Calculations on trigonal yttrium scandate in P3m1, trigonal with MACE-MPA-0+D3(BJ) (machine-learned potential) yield a ΔH$_{f}$ of -3.69 eV atom⁻¹. Calculations on ZrS2 in P42/nmc with DFT (PBE) yield a mean atomic volume of 20.8 Å³/atom. With DFT-LDA, we obtain for B4NPAs2 in Pmm2 (at 6 GPa) a mean atomic volume of 12.6 Å³/atom. With DFT (PBE), we obtain for cubic potassium hexachlorotungstate(IV) in Fm$\bar{3}$m, cubic a mean atomic volume of 27.7 Å³/atom. Calculations on trigonal ScCu$_{2}$GaO$_{4}$ in P$\bar{3}$m1, trigonal with HSE06 hybrid DFT yield a theoretical energy gap of 2.34 eV. Calculations on tetragonal Cu$_{2}$HgTiTe$_{4}$ in I$\bar{4}$2m, tetragonal with PET-MAD-S 1.6 (machine-learned potential) yield a mean atomic volume of 29.0 Å³/atom. With PW91, we obtain for trigonal IrAgCu in P3m1, trigonal (remark: doubtful) a mean Fermi velocity ⟨v$_{F}$⟩ of 3.865 10⁵ m/s. Calculations on tetragonal LaZn$_{2}$GaAs in P4/nmm, tetragonal with PET-OMat-S (machine-learned potential) yield a ΔH$_{f}$ of -0.51 eV atom⁻¹. With DFT (PBEsol), we obtain for wadsleyite (magnesium orthosilicate) in Imma, orthorhombic (ε = +1% along [001], all other strain components zero) a mean NN distance of 1.791 angstrom, a min. Mg–1NN distance of 2.022 angstrom and a distance from magnesium to the furthest atom in its first coordination sphere of 2.146 angstrom. Calculations on monoclinic YScAlN$_{3}$ in P2/c, monoclinic (at 10 GPa) with DFT (PBEsol) yield a mean atomic volume of 10.8 Å³/atom. Calculations on half-Heusler TiPtGe in F$\bar{4}$3m, cubic (+2.4% strain applied along the [001] axis) with GW (G0W0@PBE) yield a theoretical energy gap of 1.16 eV. With DFT (PBEsol), we obtain for Mg4VN4 in P-43m (spins alternating (001) planes) (remark: doubtful) a N(E) within ~0.4 eV of E$_{F}$ of 0.344 states/eV per atom. With GW (G0W0@PBE), we obtain for zinc-blende AlP in F-43m (-3% biaxial strain in the (110) plane, other dimensions held) a theoretical lowest direct bandgap of 4.282 eV. In experiments on unstrained AlP (zincblende, F-43m), the smallest direct gap is 3.62 eV (300 K, excitonic gap, photoluminescence). Calculations on rhombohedral PbSnSb$_{2}$ in R3m, rhombohedral with MACE-MPA-0 (machine-learned potential) yield a ΔH$_{f}$ of 0.11 eV atom⁻¹. With PET-OMat-S (machine-learned potential), we obtain for a sheet of HfZrAs$_{2}$I$_{2}$ (remark: without LO-TO splitting) a highest optical phonon frequency at Γ of 212 cm-1. Calculations on monoclinic TaNbO$_{5}$ in P2/m, monoclinic with r2SCAN meta-GGA (remark: doubtful) yield a m$_{e}$* of 0.71 m0. Calculations on cubic perovskite cesium lead tribromide (at 2 GPa) with r2SCAN+rVV10 yield a theoretical lowest direct bandgap of 1.757 eV. With PBE+D3(BJ), we obtain for 1T-tantalum diselenide in P$\bar{3}$m1, trigonal a mean atomic volume of 21.0 Å³/atom. As measured, TaSe2 (P63/mmc) has a volume of 21.58 Å³/atom (diffraction). Calculations on InGa5N6 in Cm with DFT (PBE) yield a mean atomic volume of 12.6 Å³/atom. Calculations on RuCoNi2Ge4 in Pm (+3% biaxial strain in the (001) plane) with DFT (PBEsol) yield a lattice parameter along the a axis of 8.464 angstrom, a unit-cell parameter b of 3.270 angstrom, a c-axis lattice parameter of 8.113 angstrom, a volumetric mass density of 8.469 g cm⁻³, a mean NN distance of 2.364 angstrom and a min. Ge–1NN distance of 2.277 angstrom. Calculations on paramelaconite (Cu$_{4}$O$_{3}$) (ε$_{biax}$ = +1.2% in the (001) plane) with DFT-LDA yield a N(E) within ~0.4 eV of E$_{F}$ of 0.469 states/eV per atom, a spin polarization ratio near the Fermi energy of 2.63 %, a max. atomic spin moment m$_{s}$ of 0.149 μB, a strain-induced change in total energy of 0.597 meV atom⁻¹ and a mean biaxial stress (tension positive) of 1.376 GPa. In experiments on unstrained Cu4O3 (I41/amd), the ordered moment is 0.46 μB (single crystal, for Cu, single-crystal neutron diffraction). Calculations on monoclinic Hf$_{3}$TiNb$_{2}$N$_{6}$ in C2/m, monoclinic with DFT (PBE) yield a N(E) within ~0.4 eV of E$_{F}$ of 0.368 states/eV per atom. With r2SCAN meta-GGA, we obtain for TiGe in Fm-3m a mean atomic volume of 17.3 Å³/atom. Calculations on monoclinic In$_{3}$GaAs$_{2}$Sb$_{2}$ in Cm, monoclinic with r2SCAN meta-GGA yield a lattice parameter along the a axis of 14.59 angstrom, a unit-cell parameter b of 4.401 angstrom, a c-axis lattice parameter of 7.646 angstrom, a volumetric mass density of 5.546 g cm⁻³, a mean NN distance of 2.606 angstrom and a conventional-cell β of 99.96 deg. With DFT (PBE), we obtain for orthorhombic GeSi$_{4}$C$_{4}$Sn in Imm2, orthorhombic a lattice parameter along the a axis of 3.122 angstrom, a unit-cell parameter b of 18.04 angstrom, a c-axis lattice parameter of 4.653 angstrom, a volumetric mass density of 4.459 g cm⁻³ and a mean NN distance of 1.991 angstrom. Calculations on rhombohedral YAlN$_{2}$ in R$\bar{3}$m, rhombohedral (lattice fixed to that of ScAlN$_{2}$) with DFT (PBE) yield a theoretical energy gap of 0.19 eV. Calculations on tetragonal CoCuAl$_{2}$ in P4/mmm, tetragonal (at 2 GPa) with r2SCAN meta-GGA yield a total magnetic moment per atom of 0.16 μ_B/atom. Calculations on rhombohedral GeSn$_{3}$S$_{7}$Te in R3m, rhombohedral with SevenNet-0 (machine-learned potential) yield a mean atomic volume of 24.5 Å³/atom. With PBE+D3(BJ), we obtain for Mo2S3Se in P-3m1 (+3% shear strain between [1-100] and [11-20]) a directionally averaged hole effective mass (harmonic mean) of 0.850 m0, a strain-induced change in total energy of 4.214 meV atom⁻¹ and a shear stress τ of 2.515 GPa. Calculations on cubic AlAg in Pm$\bar{3}$m, cubic with MACE-MPA-0 (machine-learned potential) (remark: without LO-TO splitting) yield a highest optical phonon frequency at Γ of 155 cm-1. Calculations on cubic STO in Pm$\bar{3}$m, cubic with DFT (PBEsol) yield a bulk modulus B$_{0}$ of 185 GPa. When SrTiO3 (Pm-3m) is measured, the bulk modulus is 174 GPa (cubic perovskite, adiabatic). Calculations on trigonal Pb$_{2}$GeSe$_{3}$ in P$\bar{3}$m1, trigonal (P$\bar{3}$m1 site ordering, fraction of unlike pairs = 17%) with PET-MAD-S 1.6 (machine-learned potential) yield a total energy minus that of the P$\bar{3}$m1 configuration in which 33% of pairs are unlike of 1.202 meV atom⁻¹.